{"compound": "Sc2Pt8P", "space_group": "#123", "system": "external pressure of 4.5 GPa", "method": "MACE-MPA-0 (machine-learned potential)", "cell volume per atom [Å^3/atom]": 15.6}
{"compound": "Hg4S2SeTe", "space_group": "#121", "method": "Stillinger-Weber (force field)", "cell volume per atom [Å^3/atom]": 27.8}
{"compound": "wurtz-kesterite Ag2ZnSiS4", "system": "[001] axis strained uniaxially by +1%", "method": "r2SCAN", "cell volume per atom [Å^3/atom]": 20.9}
{"compound": "Cu2CdGeSe2Te2", "space_group": "#42", "method": "r2SCAN", "cell volume per atom [Å^3/atom]": 25.8}
{"compound": "tetrataenite (NiFe)", "expt.": "volume = 11.49 Å³/atom (diffraction)", "method": "OFR2", "cell volume per atom [Å^3/atom]": 10.8}
{"compound": "RuCu2O5", "space_group": "I4mm", "method": "vdW-DF2", "cell volume per atom [Å^3/atom]": 17.2}
{"compound": "VCu2", "space_group": "Cmcm", "method": "PBEsol", "cell volume per atom [Å^3/atom]": 12.0}
{"compound": "CoNiAgCu", "space_group": "#25", "system": "[001] axis strained uniaxially by +0.5%", "method": "PBEsol", "cell volume per atom [Å^3/atom]": 12.3}
{"compound": "AgCuCl6", "space_group": "#148", "system": "external pressure of 1.5 GPa", "method": "CHGNet 0.3.0 (machine-learned potential)", "cell volume per atom [Å^3/atom]": 21.0}
{"compound": "CaAuBi", "space_group": "#194", "system": "external pressure of 2 GPa", "expt.": "CaAuBi (F-43m) at ambient pressure: volume = 26.80 Å³/atom (diffraction)", "method": "BEEF-vdW", "cell volume per atom [Å^3/atom]": 27.5}
{"compound": "rhombohedral potassium niobate", "expt.": "KNbO3 (P4mm): volume = 12.98 Å³/atom (diffraction)", "method": "SCAN+rVV10", "cell volume per atom [Å^3/atom]": 12.9}
{"compound": "cubic barium disilicide", "expt.": "BaSi2 (P-3m1): volume = 25.20 Å³/atom (diffraction)", "method": "PBEsol", "cell volume per atom [Å^3/atom]": 24.9}
{"compound": "indium antimonide", "space_group": "#63", "system": "(100) biaxial strain, ε = +2%", "expt.": "unstrained InSb (F-43m): volume = 33.98 Å³/atom (diffraction)", "method": "r2SCAN", "cell volume per atom [Å^3/atom]": 29.7}
{"compound": "Ba2PtIrSb2", "space_group": "#187", "method": "MACE-MPA-0 (machine-learned potential)", "cell volume per atom [Å^3/atom]": 30.4}
{"compound": "Ru2CuAl6", "space_group": "#15", "system": "[010] axis strained uniaxially by -1.5%", "method": "PET-OMat-S (machine-learned potential)", "cell volume per atom [Å^3/atom]": 16.7}
{"compound": "RbCuF6", "space_group": "#148", "method": "PBEsol", "cell volume per atom [Å^3/atom]": 14.7}
{"compound": "AuInSb", "space_group": "#107", "method": "PBEsol", "cell volume per atom [Å^3/atom]": 22.5}
{"compound": "In2Al3PAs4", "space_group": "#44", "system": "(001) biaxial strain, ε = +2%", "method": "MACE-MPA-0+D3(BJ) (machine-learned potential)", "cell volume per atom [Å^3/atom]": 24.6}
{"compound": "YGaO3", "space_group": "#221", "method": "LDA", "cell volume per atom [Å^3/atom]": 10.9}
{"compound": "GeSi5", "space_group": "#13", "method": "BEEF-vdW", "cell volume per atom [Å^3/atom]": 20.9}
{"compound": "Sc6GeTe4S", "space_group": "#12", "method": "PET-MAD-S 1.6 (machine-learned potential)", "cell volume per atom [Å^3/atom]": 23.5}
{"compound": "LaInHgTe3", "space_group": "#63", "method": "PBEsol", "cell volume per atom [Å^3/atom]": 32.2}
{"compound": "GeH3F2NOS", "space_group": "#2", "system": "external pressure of 0.5 GPa", "method": "r2SCAN+D3(BJ)", "cell volume per atom [Å^3/atom]": 12.9}
{"compound": "CaLaMg", "space_group": "#107", "method": "PBEsol", "cell volume per atom [Å^3/atom]": 32.6}